DFT results

crystal	space group	system	measured	functional	remark	calculated bandgap [eV]
Pb2SSe	P4/mmm	+1% uniaxial strain along [001]	unstrained PbS0.5Se0.5 (alloy, Fm-3m): band gap = 0.33 eV (300 K)	PBEsol	doubtful: the gap is so narrow that the bands may be crossed or inverted	0.1
cubic FeLa₂S₆V	No. 225	-	-	HSEsol	-	0.0
tetragonal O₂Sc₂Te	No. 139	-	-	PBE0	-	1.3
Cu2CdO4	R3m	-	-	LDA	-	0.0
hexagonal ordered MoS₀.₅Se₁.₅	No. 187	-1.5% equibiaxial strain in (0001)	-	PBE	-	0.4
trigonal SSeW	No. 164	P3̄m1-ordered, unlike-pair fraction 15%	SSeW (P3m1): optical gap = 1.9 eV (film, 1 layer, 0 K, photoluminescence)	GFN1-xTB (tight binding)	doubtful: it relaxed to a cell whose proportions differ from the given one's by over 8%	1.2
monoclinic C₂Mo₃N₂Nb	No. 6	-0.8% equibiaxial strain in (010)	-	r2SCAN	-	0.0
rhombohedral ordered Sc₀.₇₅Al₀.₂₅N	No. 166	-	-	TPSS	-	0.3
wurtzite GaN	-	-	band gap = 3.44 eV (hexagonal, 298 K)	vdW-DF-C09	-	1.8
rhombohedral CoFe	No. 166	-	CoFe (phase not stated): band gap = 0 eV (metallic, no gap)	RPBE	-	0.0
MAX-phase CGaMo₂	-	-1.2% equibiaxial strain in (0001)	unstrained CGaMo2 (MAX phase, P63/mmc): band gap = 0 eV (a metal, no gap)	PBEsol	-	0.0
hexagonal PW	No. 187	(0001)-plane biaxial strain: +3%, cell clamped out of plane	unstrained PW (B31, Pnma): band gap = 0 eV (a metal, no gap)	WC	-	0.0
CsRbCl8	Pc	+1.5% biaxial strain in the (100) plane, other dimensions held	-	HSE06@PBE	-	3.9
LaYNb2O8	P2	+1.5% biaxial strain in the (100) plane, other dimensions held	-	HSE06@PBE	-	5.4
tetragonal BaHf₂O₆Pb	No. 123	-	-	PBE0@PBE	-	5.7
chalcopyrite ZnSiAs2	I-42d	-2% biaxial strain in the (001) plane	unstrained ZnSiAs2 (chalcopyrite, I-42d): band gap = 1.7 eV (298 K)	PBE	-	1.1
trigonal BrGa₂P	No. 156	with the lattice vectors of Ga₂PCl	-	LDA	-	0.0
rhombohedral C₅Ti₄W	No. 166	-	-	LAK	-	0.0
orthorhombic GeHfO₃	No. 38	-	-	PBEsol	-	2.4
BaNiSnTe4	I-4	-	-	vdW-DF	-	0.0
ZrGa2-type Al₂Ti	-	applied [010]–[100] shear of +5.4%	-	PBEsol	-	0.0
ScIn2GaO6	R3	+2% uniaxial strain along [1-100], other dimensions held	-	PBEsol	-	2.3
rhombohedral C₂NbTaV	No. 160	-	-	RPBE+SOC	-	0.0
In2S3	R-3c	-	In2S3 (I41/amd): band gap = 2.12 eV (powder, optical characterisation)	PBE0@PBE	-	2.1